C7H6CuIN4 [P-1, #2] by r2SCAN+rVV10 -> volume 12 Å³/atom; vs measured: volume = 12.39 Å³/atom (293 K, diffraction)
V3WTe7Se [R3m, #160] by r2SCAN+rVV10 -> states at Fermi level with spin-orbit coupling 0.12 per eV per atom
Mg3MnS4 [P-43m] by r²SCAN -> distance to the next valence band of its spin 0.00 eV
Ba3SrNb2O9 [P-3m1, #164] by r²SCAN -> bulk over shear modulus 1.74, longitudinal sound speed 5.42 km/s, transverse sound speed 3.09 km/s, mean sound speed 3.43 km/s, Debye temperature 408 K, minimum lattice thermal conductivity 1.0 W/(m K)